Simulation summary

crystal, symmetry, lab value, functional, mean atomic volume [Å³ per atom]
CsPbI3, Cmcm, "CsPbI3 (Pnma): volume = 44.51 Å³/atom (295 K, diffraction)", PBEsol, 44.3